Benchmark for C20H8Br2O2 (P21/c)

Volume. Calculations give 11.02 Å³/atom with r2SCAN+rVV10. Measurements give 11.60 Å³/atom (300 K, diffraction).